Mg2MoO5 (Cmcm), under an applied pressure of 15 GPa | r²SCAN | strong-absorption onset (α = 10 μm⁻¹) 3.301 eV | reflectivity R(λ = 589 nm) 17.57 % | n(589 nm) 2.444 | imaginary part of the refractive index at 589 nm 0.000 | n(193 nm) 1.255 | imaginary part of the refractive index at 193 nm 0.896
LaOScSe2 (P4/nmm) | revPBE0 | strong-absorption onset (α = 10 μm⁻¹) 3.474 eV | reflectivity R(λ = 589 nm) 20.21 % | n(589 nm) 2.633 | imaginary part of the refractive index at 589 nm 0.035 | n(193 nm) 2.234 | imaginary part of the refractive index at 193 nm 1.422
SiSn (P63mc) | TASK | strong-absorption onset (α = 10 μm⁻¹) 2.341 eV | reflectivity R(λ = 589 nm) 36.95 % | n(589 nm) 4.090 | imaginary part of the refractive index at 589 nm 0.204 | n(193 nm) 0.971 | imaginary part of the refractive index at 193 nm 2.567
AlKO4Si (I-4), -1% (001) biaxial strain | mBJ | strong-absorption onset (α = 10 μm⁻¹) 9.520 eV | reflectivity R(λ = 589 nm) 2.938 % | n(589 nm) 1.414 | imaginary part of the refractive index at 589 nm 0.000 | n(193 nm) 1.488 | imaginary part of the refractive index at 193 nm 0.000; vs experiment: unstrained AlKO4Si (kaliophilite): refractive index 1.532 (at 589 nm)
AlGaIn2N4 (Amm2), +1% strain applied along the [100] axis | DFT-LDA | strong-absorption onset (α = 10 μm⁻¹) 2.508 eV | reflectivity R(λ = 589 nm) 21.43 % | n(589 nm) 2.666 | imaginary part of the refractive index at 589 nm 0.363 | n(193 nm) 2.325 | imaginary part of the refractive index at 193 nm 1.512
high-pressure clinoenstatite (MgSiO3) (C2/c), +1% biaxial strain in the (100) plane | HSE | strong-absorption onset (α = 10 μm⁻¹) 7.991 eV | reflectivity R(λ = 589 nm) 5.536 % | n(589 nm) 1.615 | imaginary part of the refractive index at 589 nm 0.000 | n(193 nm) 1.768 | imaginary part of the refractive index at 193 nm 0.000; vs experiment: unstrained MgSiO3 (phase not stated): refractive index 1.65 (at 589 nm)
Al2In3Sb5 (R3m) | GGA-PBEsol | strong-absorption onset (α = 10 μm⁻¹) 1.481 eV | reflectivity R(λ = 589 nm) 44.50 % | n(589 nm) 4.177 | imaginary part of the refractive index at 589 nm 1.817 | n(193 nm) 0.696 | imaginary part of the refractive index at 193 nm 2.034
Cl3Ge (R-3), under an applied pressure of 1 GPa | GW (G₀W₀@HSE06) | strong-absorption onset (α = 10 μm⁻¹) 6.895 eV | imaginary part of the refractive index at 589 nm 0.000
BiHf2KO6 (R3) | r²SCAN | strong-absorption onset (α = 10 μm⁻¹) 4.387 eV | reflectivity R(λ = 589 nm) 14.46 % | n(589 nm) 2.227 | imaginary part of the refractive index at 589 nm 0.000 | n(193 nm) 2.597 | imaginary part of the refractive index at 193 nm 1.421
Sb2SeO6 (Ccce) | GGA-PBEsol | strong-absorption onset (α = 10 μm⁻¹) 2.591 eV | reflectivity R(λ = 589 nm) 24.94 % | n(589 nm) 2.995 | imaginary part of the refractive index at 589 nm 0.013 | n(193 nm) 1.873 | imaginary part of the refractive index at 193 nm 1.851
PbSnO3 (R-3) | r2SCAN+rVV10 | strong-absorption onset (α = 10 μm⁻¹) 3.549 eV | reflectivity R(λ = 589 nm) 14.93 % | n(589 nm) 2.260 | imaginary part of the refractive index at 589 nm 0.000 | n(193 nm) 1.732 | imaginary part of the refractive index at 193 nm 1.211
C4HfSi3 (P-43m), 50% unlike-species pairs, Imm2 ordering | r2SCAN+rVV10 | strong-absorption onset (α = 10 μm⁻¹) 3.039 eV | reflectivity R(λ = 589 nm) 28.82 % | n(589 nm) 3.318 | imaginary part of the refractive index at 589 nm 0.000 | n(193 nm) 2.749 | imaginary part of the refractive index at 193 nm 2.324
Hg2MgS3 (Cm), Cm ordered phase | DD-PBE0 | strong-absorption onset (α = 10 μm⁻¹) 2.487 eV | reflectivity R(λ = 589 nm) 21.27 % | n(589 nm) 2.670 | imaginary part of the refractive index at 589 nm 0.310 | n(193 nm) 2.488 | imaginary part of the refractive index at 193 nm 0.997
C2N4Si (Pn-3m), +1.2% (111) biaxial strain | DD-PBE0 | strong-absorption onset (α = 10 μm⁻¹) 7.622 eV | reflectivity R(λ = 589 nm) 4.315 % | n(589 nm) 1.524 | imaginary part of the refractive index at 589 nm 0.000 | n(193 nm) 1.810 | imaginary part of the refractive index at 193 nm 0.000
GeIO6Sc (P312), fixed ScPbIO6 cell | MS-B86bl | strong-absorption onset (α = 10 μm⁻¹) 2.880 eV | reflectivity R(λ = 589 nm) 18.47 % | n(589 nm) 2.506 | imaginary part of the refractive index at 589 nm 0.051 | n(193 nm) 1.675 | imaginary part of the refractive index at 193 nm 1.200
Pb2ZrTiO6 (P4/mmm) | TASK | strong-absorption onset (α = 10 μm⁻¹) 4.028 eV | reflectivity R(λ = 589 nm) 17.86 % | n(589 nm) 2.464 | imaginary part of the refractive index at 589 nm 0.000 | n(193 nm) 2.282 | imaginary part of the refractive index at 193 nm 1.576; vs experiment: PbZr0.5Ti0.5O3 (alloy, P4mm): refractive index 2.54 (film, ellipsometry at 633 nm)
chalcopyrite AgAlSe2, +1.6% strain along [110], no Poisson relaxation | r2SCAN0 | strong-absorption onset (α = 10 μm⁻¹) 4.468 eV | reflectivity R(λ = 589 nm) 16.34 % | n(589 nm) 2.357 | imaginary part of the refractive index at 589 nm 0.000 | n(193 nm) 2.694 | imaginary part of the refractive index at 193 nm 1.315; vs experiment: unstrained AgAlSe2 (chalcopyrite, I-42d): refractive index 2.47
BiCu2ScSe4 (I-42m) | HSE | strong-absorption onset (α = 10 μm⁻¹) 1.938 eV | reflectivity R(λ = 589 nm) 32.13 % | n(589 nm) 3.347 | imaginary part of the refractive index at 589 nm 0.911 | n(193 nm) 1.781 | imaginary part of the refractive index at 193 nm 1.682
O2Se (Pmc21), +2% (010) biaxial strain | GAM | strong-absorption onset (α = 10 μm⁻¹) 4.140 eV | reflectivity R(λ = 589 nm) 13.30 % | n(589 nm) 2.148 | imaginary part of the refractive index at 589 nm 0.000 | n(193 nm) 1.793 | imaginary part of the refractive index at 193 nm 1.206; vs experiment: unstrained O2Se (P42/mbc): refractive index 1.76 (at 589 nm)
Al4B2N2As3P (P1), at 5 GPa | r²SCAN | strong-absorption onset (α = 10 μm⁻¹) 2.826 eV | reflectivity R(λ = 589 nm) 28.44 % | n(589 nm) 3.282 | imaginary part of the refractive index at 589 nm 0.093 | n(193 nm) 2.377 | imaginary part of the refractive index at 193 nm 2.623
Hg2PbSe6Zn3 (Pmm2) | Hartree-Fock | strong-absorption onset (α = 10 μm⁻¹) 7.191 eV | reflectivity R(λ = 589 nm) 12.12 % | n(589 nm) 2.068 | imaginary part of the refractive index at 589 nm 0.000 | n(193 nm) 2.517 | imaginary part of the refractive index at 193 nm 0.000
AlGaO3 (Cmc21) | r2SCAN+D3(BJ) | strong-absorption onset (α = 10 μm⁻¹) 5.038 eV | reflectivity R(λ = 589 nm) 9.051 % | n(589 nm) 1.861 | imaginary part of the refractive index at 589 nm 0.000 | n(193 nm) 2.103 | imaginary part of the refractive index at 193 nm 0.296
SrCuSF (P4/nmm) | PBEsol+D3(BJ) | strong-absorption onset (α = 10 μm⁻¹) 2.846 eV | reflectivity R(λ = 589 nm) 22.52 % | n(589 nm) 2.802 | imaginary part of the refractive index at 589 nm 0.102 | n(193 nm) 2.135 | imaginary part of the refractive index at 193 nm 0.790
Al2MgO4 spinel | HSE (remark: doubtful: the k-mesh, or the interpolation on it, may be too coarse) | strong-absorption onset (α = 10 μm⁻¹) 7.454 eV